According to PBEsol, ZrW6 (Fmmm, orthorhombic) has a V/N of 16 Å³ per atom. According to PET-MAD-S 1.6 (machine-learned potential), Cd3F2Br4 (I4/mmm, tetragonal) has a V/N of 30 Å³ per atom. According to MACE-MPA-0 (machine-learned potential), AlP3O9 (Cc, monoclinic) has a V/N of 12 Å³ per atom. In experiments on AlP3O9 (P21/c), the volume is 13.98 Å³/atom (296 K, diffraction). According to rev-vdW-DF2, Cr2F3Cl3 (R3, rhombohedral) has a V/N of 17 Å³ per atom. At the PET-OMat-S (machine-learned potential) level, HfZr2N3 (I4/mmm, tetragonal) shows a V/N of 12 Å³ per atom. At the PBE level, BeZn4Se5 (I-4m2, tetragonal) shows a V/N of 22 Å³ per atom. According to PET-OMat-S+D3(BJ) (machine-learned potential), Li4PH (I41/a, tetragonal) has a V/N of 13 Å³ per atom. According to PBEsol, InGaTeSe (Ima2, orthorhombic) has a V/N of 27 Å³ per atom. According to MACE-MPA-0+D3(BJ) (machine-learned potential), CaAsTe3 (R-3, rhombohedral) has a V/N of 31 Å³ per atom. At the PET-OMat-S (machine-learned potential) level, Hg2AsI (R3m, rhombohedral) shows a V/N of 36 Å³ per atom. According to SCAN, YPtSn (F-43m, cubic) has a V/N of 24 Å³ per atom. According to revPBE, HfZrO4 (I41/a, tetragonal) has a V/N of 12 Å³ per atom.